Simulation summary

Compound; Space group; System; Method; Remark; Result; experiment
Pt3Cd3Sn2; Pmm2; (001) in-plane biaxial strain of +2%; PBE; -; calculated band gap 0.00 eV; -
Ni3B; R-3c; -; PBE; -; formation energy -0.10 eV per atom; Ni3B (orthorhombic, Pnma): formation enthalpy = -88.9 kJ/mol (298 K)
Zr3S2Se4; C2/m; -; PBE+D3(BJ); doubtful: the gap is so narrow that the bands may be inverted; electron effective mass 0.45 electron masses; -
CaZrO3 (calcium zirconate); Pnma; -; LDA; -; "density 4.793 g/cm³; mean distance to the nearest neighbour 2.120 Å; lattice constant a 5.709 Å; lattice constant b 7.907 Å; lattice constant c 5.504 Å; mean distance from the Zr site to its 6 nearest neighbours 2.081 Å"; density = 4.621 g/cm³ (perovskite type, X-ray cell volume), a = 5.761, b = 8.021, c = 5.594 Å (on the paper's own axes)
Y2Lu5GaN8; P4/mmm; -; r2SCAN; -; lowest optical phonon at the zone centre (negative if imaginary) -222.1 cm⁻¹; -
ZnTe; F-43m; -4.5% uniaxial strain along [110]; PBE0; -; calculated smallest direct gap 2.437 eV; unstrained ZnTe (F-43m): band gap = 2.39 eV (2 K)
Ti3CN2; Immm; -; MACE-MPA-0 (machine-learned potential); without LO-TO splitting; highest zone-center phonon 634 cm⁻¹; -
CsGaOS; Pmm2; fixed CsGaOSe cell; TPSS; -; density of states within about 0.2 eV of the Fermi level 0.045 states/eV per atom; -
CuInO2 (copper indium oxide); P4mm; -; PBE; -; "lattice constant a 4.001 Å; lattice constant c 3.294 Å; density 6.626 g/cm³; mean distance to the nearest neighbour 2.077 Å"; -
Hf2ZrNb2N5; R-3m; -; PBE; -; density of states within about 0.2 eV of the Fermi level 0.372 states/eV per atom; -
Sb (antimony); Fm-3m; -; SCAN; -; volume 26.7 Å³ per atom; volume = 24.49 Å³/atom (diffraction)
MnNiH4; P4/mmm; -; PBEsol; doubtful: a reported test of magnetic order or of stability may not show what is said of it; "spin polarisation near the Fermi level -49.07 %; largest spin moment on one atom 2.108 μB"; -